Calculated properties

* cubic perovskite LaAlO₃: RPBE calculated smallest direct gap 3.703 eV; vs measured: LaAlO3 (R-3c): band gap 5.6 eV (single crystal, optical measurement)
* Sn₂Ge₂SeTe₃ in Cm: LDA (VWN) calculated smallest direct gap 0.451 eV
* Al₂ZrO₅ (aluminum zirconium oxide) in Cmcm, +1% biaxial strain in the (001) plane: HSE03 calculated smallest direct gap 6.329 eV
* willemite-II Si₃N₄: GGA-PBE calculated smallest direct gap 4.213 eV; vs measured: Si3N4 (Fd-3m): band gap 4.85 eV (powder, soft X-ray emission and absorption)
* ZnSnO₃ (zinc tin oxide) in Pnma, on the lattice of CdSnO3: GGA-PBE calculated smallest direct gap 0.696 eV; vs measured: unstrained ZnSnO3 (R-3): band gap 3.7 eV (powder, optical absorption)
* CdSiP₂ in I4̄2d, on the lattice of CdSiAs2: HSEsol calculated smallest direct gap 1.876 eV; vs measured: unstrained CdSiP2 (chalcopyrite, I-42d): smallest direct gap 2.71 eV (90 K, thermoreflectance)
* BaAg₂O₂ (barium silver oxide) in I4₁/amd, +0.5% biaxial strain in the (110) plane: PW91 calculated smallest direct gap 1.673 eV
* Ga4Te2SeS, sheet: r²SCAN calculated smallest direct gap 1.435 eV
* GaSe (gallium selenide), ultrathin sheet, +2% biaxial strain in its plane: GGA-PBEsol calculated smallest direct gap 1.776 eV
* Ga2AlP3 in P3m1: HSE06@PBE calculated smallest direct gap 2.392 eV
* Cs₃Rb₃O₂Br₂ in Fmmm: PBE0@PBE calculated smallest direct gap 2.401 eV
* WMoS4 in C2/m, at 3 GPa: HSEsol calculated smallest direct gap 2.034 eV; vs measured: Mo0.5W0.5S2 (alloy, 2H, P63/mmc) at ambient pressure: smallest direct gap 1.94 eV (80 K, reflectance spectroscopy)